Simulation summary

DFT (r2SCAN) gives the (001) surface of Sn$_{2}$Te$_{5}$ [C2/m] a surface energy of 0.14 J/m². r2SCAN+rVV10 predicts that rhombohedral Bi$_{2}$Te$_{3}$ [R-3m] has a density of 7.49 g/cm³, an energy above competing phases of -60 meV/atom and a cohesive energy of 2.76 eV/atom. Measurements on Bi2Te3 (R-3m) find a density of 7.86 g/cm³ (tetradymite structure, from X-ray cell) and a cohesive energy of 2.34 eV per atom (heats of formation). HISS predicts that AgZn$_{2}$GaS$_{4}$ [Pmn2$_{1}$] has a calculated band gap by HISS of 3.40 eV and a calculated excess of the least direct gap over the band gap by HISS of 0.00 eV. hybrid DFT (HSE06) gives LaTa3O9 [P21/m] a volume of 14.8 Å³ per atom. In experiments on LaTa3O9 (Pnma), the volume is 12.11 Å³/atom (diffraction). r2SCAN, for the best-conducting or the mean polarisation gives Sc2Ti2N3 [C2/m] (remark: above a zero of ε1 at 1.63 eV that is too damped to count) an energy of the lowest plasmon for the best-conducting or the mean polarisation of 13.57 eV. hybrid DFT (HSE06) predicts that Ho$_{2}$O$_{2}$Se [P-3m1] has an energy of formation of -3.31 eV per atom. hybrid DFT (HSE06) gives Cu$_{2}$ZnSiSe$_{3}$S [Cm] a calculated band gap of 1.79 eV. DFT (r2SCAN) gives CsCl-type CaHg [Pm-3m] a volume of 26.5 Å³ per atom. r2SCAN+U gives Fe$_{2}$WO$_{6}$ [Pbcn] an energy of formation of -1.91 eV per atom. DFT (r2SCAN) gives vysotskite (PdS) [P4$_{2}$/m] a calculated band gap of 0.17 eV. When it is measured, the band gap is 1.6 eV (approximate, n-type). Boltzmann equation in r2SCAN, with Al's mass set to 65.4 predicts that Zn$_{2}$Al$_{2}$S$_{5}$ [C2] (temperature: 300, grain: 20, mass of: Al, mass: 65.4) has a mean lattice thermal conductivity at 300 K by the Boltzmann equation in r2SCAN, with one element's mass changed of 9.83 W/(m K), a lattice thermal conductivity in its best direction at 300 K by the Boltzmann equation in r2SCAN, with one element's mass changed of 11.63 W/(m K), a lattice thermal conductivity in its worst direction at 300 K by the Boltzmann equation in r2SCAN, with one element's mass changed of 8.82 W/(m K), a ratio of the best direction's lattice thermal conductivity to the worst's at 300 K by the Boltzmann equation in r2SCAN, with one element's mass changed of 1.32, a mean lattice thermal conductivity with one isotope of each element at 300 K by the Boltzmann equation in r2SCAN, with one element's mass changed of 9.99 W/(m K) and a mean width of the phonons, as a share of their frequency, at 300 K by the Boltzmann equation in r2SCAN, with one element's mass changed of 1.36 %. Boltzmann equation in r2SCAN+rVV10, with Cu's mass set to 6.9 gives chalcopyrite CuAlS$_{2}$ (temperature: 300, mass of: Cu, mass: 6.9) a share of the lattice thermal conductivity that is tunnelling between modes at 300 K by the Boltzmann equation in r2SCAN, with one element's mass changed of 0.54 %, a share of the heat-carrying phonons' scattering that is by four-phonon collisions at 300 K by the Boltzmann equation in r2SCAN, with one element's mass changed of 17.2 %, a free path beyond which half of the heat is carried at 300 K by the Boltzmann equation in r2SCAN, with one element's mass changed of 398.8 nm, a lattice thermal conductivity along a at 300 K by the Boltzmann equation in r2SCAN, with one element's mass changed of 45.58 W/(m K), a lattice thermal conductivity along b at 300 K by the Boltzmann equation in r2SCAN, with one element's mass changed of 45.58 W/(m K) and a lattice thermal conductivity along c at 300 K by the Boltzmann equation in r2SCAN, with one element's mass changed of 50.06 W/(m K). DFT-PBEsol predicts that the (10-10) surface of Hf$_{3}$O [R-3c] has a work function of 3.25 eV. r2SCAN+rVV10 gives LiTaO2 [P63/mmc] a volume of 9.4 Å³ per atom. r2SCAN, with independent particles predicts that GdPd$_{2}$O$_{4}$ [I4$_{1}$/a] has a film's extinction coefficient k at 193 nm of 1.06, a film's refractive index n at 193 nm of 1.92 and a thickness for an optical density of 3 at 193 nm of 100 nm. DFT (r2SCAN) gives PrSn2 [Cmmm] a density of 7.31 g/cm³, an energy above competing phases of 0 meV/atom and a states at Fermi level of 0.40 per eV per atom. DFT (r2SCAN) gives AgMg$_{2}$InSe$_{4}$ [Cm] a lattice thermal conductivity in its best direction at 300 K by the Boltzmann equation in r2SCAN of 1.74 W/(m K). DFT (r2SCAN) predicts that the (33-1) surface of CdZn$_{2}$O$_{3}$ [Cc] has a surface energy of 1.06 J/m². DFT (r2SCAN) gives Sc$_{11}$Cu$_{4}$Al$_{9}$ [Cmmm] a density of 3.75 g/cm³, an energy above competing phases of 2 meV/atom, a cohesive energy of 4.30 eV/atom and a states at Fermi level of 0.58 per eV per atom. r2SCAN+U gives ScV$_{2}$O$_{6}$ [Cm] a shear modulus of 36 GPa and a Young's modulus of 99 GPa. DFT (r2SCAN) predicts that the (100) surface of AlTi$_{7}$N$_{8}$ [Fm-3m] has a surface energy of 1.50 J/m². r2SCANh gives LiNb$_{8}$O$_{10}$ [I4$_{1}$/amd] a density of 6.47 g/cm³ and an energy above competing phases of 96 meV/atom. DFT (r2SCAN) predicts that the (311) surface of Zr$_{2}$CuSi$_{2}$ [C2/m] has a work function of 3.89 eV. Meep, on r2SCAN predicts that bcc Fe [Im-3m] has a wire-grid extinction ratio at 193 nm of 6.1 dB and a wire-grid transmittance at 193 nm of 21 %. DFT-PBEsol gives NbCo$_{2}$B [P2$_{1}$/c] a volume of 10.5 Å³ per atom. hybrid DFT (HSE06) predicts that Y3CuSnSe7 [P63] has a calculated least direct gap of 1.96 eV. DFT-PBEsol gives ordered Sr$_{0.25}$Ca$_{0.75}$Si [Pmm2] a resistivity at 300 K of 40.7 μΩ cm. r2SCAN+rVV10 gives TeOF$_{2}$ [P2$_{1}$] a net moment of 0.00 μB per atom. hybrid DFT (HSE06) predicts that Cu2InBSe4 [I-4] has an energy of formation of -0.39 eV per atom. G0W0@r2SCAN gives Hf$_{4}$InC$_{3}$ [P6$_{3}$/mmc] a lifetime of electrons at 2 eV by G0W0 of 10.9 fs, an inelastic mean free path of electrons at 2 eV by G0W0 of 5.0 nm, an inelastic mean free path of electrons at 5 eV by G0W0 of 1.0 nm, a lifetime of holes at 2 eV by G0W0 of 12.8 fs and an inelastic mean free path of holes at 2 eV by G0W0 of 5.4 nm. r2SCAN+rVV10, with independent particles gives Sc3Sb2Te [Immm] a film's extinction coefficient k at 365 nm of 2.10 and a film's refractive index n at 365 nm of 2.80. DFT (r2SCAN) gives the (0001) surface of Hf$_{2}$Al$_{3}$C$_{4}$ [P6$_{3}$/mmc] a surface energy of 1.69 J/m².